Simulation summary

ordered Hg$_{0.2}$Zn$_{0.8}$Te in R3m was studied in r²SCAN+rVV10, where its volume equals 29 Å³/atom.
In the lab, HfSiS (P4/nmm) shows a volume of 16.52 Å³/atom (diffraction). HfSiS in P4/nmm was studied in r²SCAN, where its volume equals 17 Å³/atom.
Within r²SCAN, La13Nd6O28 in P-3m1 is found to have a volume of 16 Å³/atom.
Measurements on SrI2 (Pbca) find a volume of 41.18 Å³/atom (diffraction). Within HSE06+D3, the strontium iodide SrI$_2$ in P-3m1 is found to have a volume of 43 Å³/atom.
Y23Ir20 in P-3m1 was studied in DFT-LDA, where its volume equals 20 Å³/atom.
Within r²SCAN, Ta$_{12}$C$_{11}$Sb in P-3m1 is found to have a volume of 12 Å³/atom.
Within HSE, BeSi$_4$O$_9$ in C2 is found to have a volume of 12 Å³/atom.
Within HSE, Ca$_6$GeO$_8$ in Fm-3m is found to have a volume of 14 Å³/atom.
In the lab, Sr2CdAs2 (Cmc21) shows a volume of 28.52 Å³/atom (150 K, diffraction). the strontium cadmium arsenide Sr$_2$CdAs$_2$ in Cmc2$_1$ was studied in r²SCAN+rVV10, where its volume equals 31 Å³/atom.
Within r²SCAN+rVV10, CsZr$_{12}$Ge$_{12}$Sb$_8$Te$_4$ in Fmmm is found to have a volume of 25 Å³/atom.
the hafnium thallium boride Hf$_5$Tl$_2$B$_8$ in P-6m2 was studied in r²SCAN, where its volume equals 13 Å³/atom.
the scandium rhodium germanide ScRh$_3$Ge$_2$ in P6mm was studied in r²SCAN, where its volume equals 16 Å³/atom.